Calculated properties

Experiment gives PdSe2 (Pbca) a volume of 21.20 Å³/atom (diffraction). Within r2SCAN, cubic PdSe$_2$ is found to have a volume of 20.2 Å³ per atom. hexagonal ZnBaOS (space group P6$_3$mc) was studied in r2SCAN, where its shear modulus equals 26 GPa and its Young's modulus equals 69 GPa. Within r2SCAN, a (110) slab of chalcopyrite SnMgAs$_2$ (space group I$\bar{4}$2d) (remark: on (110), next to As and Mg) is found to have a barrier to splitting adsorbed H2 in r2SCAN of 1.09 eV, a barrier to splitting gaseous H2 in r2SCAN of 0.982 eV, an energy of H2's fragments side by side in r2SCAN of 0.77 eV and a transition-state energy for splitting H2 in r2SCAN of 0.98 eV. The neutral $\mathrm{V_{S}}$ defect in monoclinic HfIn$_2$S$_3$ (space group P2$_1$/m) was studied in r2SCAN, where its change of the net moment by a vacancy equals 0.00 μB. KAuI3 (space group P21/c) was studied in r2SCAN+rVV10, where its shear modulus equals 6 GPa and its Young's modulus equals 17 GPa. Ag2HgSnTeSe3 (space group Cm) was studied in r2SCAN+rVV10, where its density equals 6.47 g/cm³, its energy above competing phases equals 33 meV/atom and its cohesive energy equals 2.87 eV/atom. A (111) slab of spinel Co$_3$Se$_4$ was studied in r2SCAN, where its adsorption energy of F by r2SCAN equals 1.107 eV. Within HSE06, Ba24GeNb15O64 (space group R3m) is found to have a calculated band gap of 0.00 eV. Within r2SCAN, Zn5Se4S (space group R3m) is found to have a magnetic moment of 0.00 μB per atom. tetragonal SnGa$_2$Te (space group I$\bar{4}$2d) was studied in r2SCAN+rVV10, where its shear modulus equals 27 GPa and its Young's modulus equals 67 GPa. Within r2SCAN, orthorhombic CuMg$_3$Ca (space group Pnma) is found to have a calculated band gap of 0.00 eV. K2PdS2 (space group Immm) was studied in HSE06, where its calculated least direct gap equals 2.79 eV and its calculated band gap with spin-orbit coupling equals 2.24 eV.